formula, space group, system, method, remark, result, experiment
AgNCO, R-3, "Cr substituting for Ag, 1 in 6", PBEsol, doubtful, calculated largest Eg near the Fermi energy 0.756 eV, -
ZnTe, P6₄22, "Zn-site Ga, 1 in every 12 substituted", HSE06, -, calculated largest Eg near the Fermi energy 0.649 eV; calculated energy separation between the highest filled and lowest empty states 0.000 eV, "undoped ZnTe (zinc blende, F-43m): band gap = 2.25 eV"
CaV2O6, C2/m, -, DD-RSH-CAM, -, calculated largest Eg near the Fermi energy 6.386 eV; calculated energy separation between the highest filled and lowest empty states 6.386 eV, -
CsP₂H₃O₆, P1̄, "neutral O vacancy (site 2 of 6), supercell of 24 atoms", PBEsol, -, calculated largest Eg near the Fermi energy 5.120 eV; calculated energy separation between the highest filled and lowest empty states 5.120 eV, -
AlAsSe₃, C2/m, "neutral Ar at an interstitial site, supercell of 30 atoms", DD-RSH-CAM, -, calculated largest Eg near the Fermi energy 1.804 eV; calculated energy separation between the highest filled and lowest empty states 1.804 eV, -
Sr₂CeO₄, Pbam, -, DD-r2SCANH, -, calculated largest Eg near the Fermi energy 5.191 eV; calculated energy separation between the highest filled and lowest empty states 5.191 eV, -
chalcopyrite CuAlS2, I-42d, "Pt substituting for Al, 1 in 8", vdW-DF-cx, "doubtful: the moment doesn't fit the electron count, so bands are partly filled on this k-mesh", calculated largest Eg near the Fermi energy 1.443 eV; calculated energy separation between the highest filled and lowest empty states 0.000 eV, "undoped CuAlS2 (chalcopyrite, I-42d): band gap = 3.5 eV (298 K)"
Cd₂Sn₂P₃Sb, C2, "P-site Se (site 2 of 2), 1 in every 12 substituted", HSE06, -, calculated largest Eg near the Fermi energy 0.551 eV; calculated energy separation between the highest filled and lowest empty states 0.000 eV, -
VAl₂Cl₈, C2/c, "neutral He at an interstitial site, supercell of 44 atoms", rVV10, -, calculated largest Eg near the Fermi energy 1.722 eV; calculated energy separation between the highest filled and lowest empty states 1.722 eV, -
SiS2, P21/c, "In substituting for Si, 12.5% In", HSE06+D3(BJ), -, calculated largest Eg near the Fermi energy 2.616 eV; calculated energy separation between the highest filled and lowest empty states 0.608 eV; total magnetization of the cell 1 μB; highest spin moment of any atom 0.319 μB, -
LaCrP₂O₈, P3̄, "P-site Ge, 1 in every 6 substituted", r2SCAN+rVV10, -, calculated largest Eg near the Fermi energy 3.086 eV; calculated energy separation between the highest filled and lowest empty states 0.000 eV, -
AsOF, P2₁/c, -, LDA, -, calculated largest Eg near the Fermi energy 3.915 eV; calculated energy separation between the highest filled and lowest empty states 3.915 eV, -
Rb₃NaRu₂O₈, P3̄m1, "neutral Rb vacancy (6-fold site), supercell of 42 atoms", HSE06, -, calculated largest Eg near the Fermi energy 1.941 eV; total magnetization of the cell 11 μB; highest spin moment of any atom 0.749 μB, -
orthorhombic Ga₂Se₃, Imm2, "neutral Se interstitial, supercell of 45 atoms", DD-PBE0, -, calculated largest Eg near the Fermi energy 0.906 eV; calculated energy separation between the highest filled and lowest empty states 0.906 eV, undoped Ga2Se3 (phase not stated): band gap = 1.9 eV
TiGeN2O, Cc, -, r2SCAN, -, calculated largest Eg near the Fermi energy 2.966 eV; calculated energy separation between the highest filled and lowest empty states 2.966 eV, -
beta-Ga₂O₃, -, "Ga-site As (4-fold site), 1 in every 12 substituted", HSE06, -, calculated largest Eg near the Fermi energy 2.959 eV; calculated energy separation between the highest filled and lowest empty states 2.959 eV, undoped Ga2O3 (C2/m): band gap = 4.9 eV (direct)
K5AuP2, P63/mmc, "Cs substituting for K (next to 7 K and 4 P), 1 in 30", WC, -, calculated largest Eg near the Fermi energy 0.487 eV; calculated energy separation between the highest filled and lowest empty states 0.487 eV, -
BaInVF₆, P3m1, "neutral He at an interstitial site, supercell of 27 atoms", r2SCAN, -, calculated largest Eg near the Fermi energy 1.097 eV; calculated energy separation between the highest filled and lowest empty states 1.097 eV, -
Mo₂SSe₃, Pmm2, "Mo-site Cr (site 3 of 4), 1 in every 8 substituted", HSE06, -, calculated largest Eg near the Fermi energy 0.865 eV; calculated energy separation between the highest filled and lowest empty states 0.865 eV, -
wurtzite-stannite MgCu₂SiSe₄, -, -, M08-SO, -, calculated largest Eg near the Fermi energy 4.289 eV; calculated energy separation between the highest filled and lowest empty states 4.289 eV, -
WSSe, P6̄m2, "S-site I, 1 in every 8 substituted", HSE06+D3(BJ), -, calculated largest Eg near the Fermi energy 0.806 eV; calculated energy separation between the highest filled and lowest empty states 0.000 eV, "WSSe (P3m1): optical gap = 1.9 eV (film, 1 layer, 0 K, photoluminescence)"
α-Cu₃V₂O₈, -, "Cu-site Al (4-fold site), 1 in every 6 substituted", HSE06, "doubtful: a hybrid seldom loses a moment, so this one has probably kept a false state from its start", calculated largest Eg near the Fermi energy 2.062 eV; calculated energy separation between the highest filled and lowest empty states 0.438 eV; total magnetization of the cell 0.000 μB; highest spin moment of any atom 0.754 μB, "undoped Cu3V2O8 (P-1): band gap = 2.18 eV (powder, diffuse reflectance)"
LN-type ZnTiO₃, -, -, DSH, -, calculated largest Eg near the Fermi energy 5.418 eV; calculated energy separation between the highest filled and lowest empty states 5.418 eV, ZnTiO3 (R-3): band gap = 3.1 eV
Li₂PdBr₆, P3̄1m, -, HSE06+D3(BJ), -, calculated largest Eg near the Fermi energy 2.024 eV; calculated energy separation between the highest filled and lowest empty states 2.024 eV, -